crystal	symmetry	case	method	remark	result	expt.
Co₃Pd	P6̄m2, hexagonal	-	RPBE	doubtful: it includes the strain energy of another functional's geometry	formation energy 0.08 eV per atom	-
TiSn3S4Se4	C2/m	+1% biaxial strain in the (010) plane	SevenNet-l3i5 (machine-learned potential)	-	mean atomic volume 25.7 Å3/atom	-
cubic perovskite potassium metatantalate	-	-3.6% biaxial strain in the (001) plane	DFT-HSE06	-	calculated band gap E_g 3.18 eV	unstrained KTaO3 (perovskite, Pm-3m): band gap = 3.5 eV
Cd₇Ge	P4/mmm, tetragonal	-	DFT-r2SCAN	-	calculated band gap E_g 0.00 eV	-
BNT	R3, rhombohedral	-	DFT-PBE	-	formation energy -2.42 eV per atom	-
BeZn₂	Amm2, orthorhombic	+0.5% biaxial strain in the (100) plane	DFT-PBE	-	distance from zinc to the furthest atom in its first coordination sphere 2.904 angstrom; strain component in the direction normal to (100) -0.303 %	-
ordered Sn₀.₅Ge₀.₅Se	R3̄m, rhombohedral	+5.4% shear strain between [11-20] and [1-100]	DFT-PBE	-	strain-induced change in total energy 8.393 meV atom⁻¹; shear stress 1.936 GPa	-
MnFe6Pt	P4/mmm	-	DFT-PBEsol	doubtful	density 10.81 g cm⁻³; mean nearest-neighbour (NN) spacing 2.470 angstrom; unit cell dimension a 3.534 angstrom; lattice parameter c 7.195 angstrom; mean distance d_avg of the 12 nearest atoms from the Fe site 2.514 angstrom	-
titanium(IV) oxide	Pnma, orthorhombic	+1.5% shear strain between [100] and [010]	HSE03	-	calculated minimum direct energy gap 4.704 eV	unstrained TiO2 (anatase, I41/amd): smallest direct gap = 3.5 eV
Hf₂ZrO₆	P3̄m1, trigonal	-	MACE-MPA-0 (machine-learned potential)	-	mean atomic volume 11.1 Å3/atom	-
Ce3SnO8	P4/mmm	-	DFT-PBE	doubtful	hole effective mass m_h* harmonically averaged over directions 1.977 mₑ	-
InB₂N₂P	P3m1, trigonal	-	revPBE	-	calculated band gap E_g 0.00 eV	-
wurtzite GaN	P63mc	at 1.5 GPa	rVV10	-	density 5.875 g cm⁻³; mean nearest-neighbour (NN) spacing 1.972 angstrom; d_min(Ga–any atom) 1.972 angstrom	GaN (P63mc) at ambient pressure: density = 6.095 g/cm³
cuprite red copper oxide	-	-	DFT-PBEsol	doubtful	elastic constant C11 139.9 GPa; elastic constant C12 125.0 GPa; ν_VRH 0.478; longitudinal wave velocity of the polycrystalline aggregate 4.683 km s⁻¹; transverse elastic wave velocity in the polycrystal 0.951 km s⁻¹; Debye temperature (elastic) 138.9 K	C11 = 121 GPa (cuprite, simple cubic, quoted earlier experiment), C12 = 105 GPa, Poisson's ratio = 0.453 (Cu2O type, 293 K, Hill average from single-crystal elastic constants, ultrasonic pulse), longitudinal speed of sound = 4.5 km/s (single crystal), Debye temperature = 188 K (cuprite, 298 K)
GaBP₂	P3m1, trigonal	+2% uniaxial strain along [0001]	SCAN	-	mean atomic volume 16.1 Å3/atom	-
WNbS2Se2	P3m1	-	DFT-PBE	doubtful: it includes the strain energy of another functional's geometry	formation energy -0.81 eV per atom	-
BaVO2S	Pmm2	no spin	PBE+U	doubtful	electronic density of states near the Fermi level (within about 0.4 eV) 0.558 states/eV per atom	-
ordered Sn₀.₅Si₀.₅O₂	C222₁, orthorhombic	+2% biaxial strain in the (001) plane	MACE-MPA-0 (machine-learned potential)	-	strain-induced change in total energy 1.648 meV atom⁻¹; mean in-plane stress σ_∥ (positive = tensile) 0.730 GPa	-
rocksalt caesium chloride	Fm3̄m, cubic	+1% biaxial strain in the (001) plane	HSE06@PBE	-	calculated band gap E_g 6.20 eV	unstrained CsCl (Pm-3m): band gap = 8.0 eV
zirconium chloride	P2/c, monoclinic	at 3 GPa	GLLB-SC	-	CBM effective mass 1.58 mₑ	-
Heusler LiAg₂In	-	-	PET-OMat-S (machine-learned potential)	-	arithmetic mean of the Voigt and Reuss shear moduli 19.02 GPa; Hill-averaged Young's modulus 51.47 GPa; elastic constant C11 68.12 GPa; elastic constant C12 53.54 GPa; elastic constant C44 35.34 GPa; ν_VRH 0.353	-
stannite-type copper zinc tin sulphide	-	-	MACE-MPA-0 (machine-learned potential)	-	mean atomic volume 20.4 Å3/atom	Cu2ZnSnS4 (I-4): volume = 20.02 Å³/atom (293 K, diffraction)
Nb6CN2	P-3m1	-2% biaxial strain in the (0001) plane	DFT-PBEsol	-	mean atomic volume 13.2 Å3/atom	-
Bi₂RuAlO₆	R3̄, rhombohedral	-	MACE-MPA-0 (machine-learned potential)	-	mean atomic volume 12.1 Å3/atom	-
rhombohedral perovskite lanthanum aluminium oxide	-	+1.6% uniaxial strain along [1-100]	DFT-PBE	-	mean atomic volume 11.3 Å3/atom	unstrained LaAlO3 (R-3c): volume = 10.85 Å³/atom (diffraction)
Ir2PtPdSi4	Pm	-	PET-MAD-S 1.6 (machine-learned potential)	-	K_0 173 GPa	-
Lu₂AsN₂	I4/mmm, tetragonal	at 2 GPa	PBEsol+SOC	doubtful	electronic density of states near the Fermi level (within about 0.2 eV) 0.437 states/eV per atom	-
NiBi₂S₂Te₂	-	atomically thin sheet	DFT-PBEsol	doubtful	E_vac − E_F 4.63 eV	-
ZrMoGeSi₃	Amm2, orthorhombic	-	DFT-PBEsol	-	mean atomic volume 15.1 Å3/atom	-
ordered Hf₀.₃₇₅Ti₀.₆₂₅Si	Pm, monoclinic	+1.5% biaxial strain in the (001) plane	DFT-PBE	-	mean atomic volume 16.2 Å3/atom	-
α-AgGaO2	R-3m	-	DFT-r2SCAN	-	mean atomic volume 12.0 Å3/atom	AgGaO2 (Pna21): volume = 13.59 Å³/atom (293 K, diffraction)
ordered Si₀.₅Ge₂.₅N₄	Pm, monoclinic	+1.5% shear strain between [010] and [001]	PET-OMat-S (machine-learned potential)	-	strain-induced change in total energy 0.626 meV atom⁻¹; shear stress 1.066 GPa	-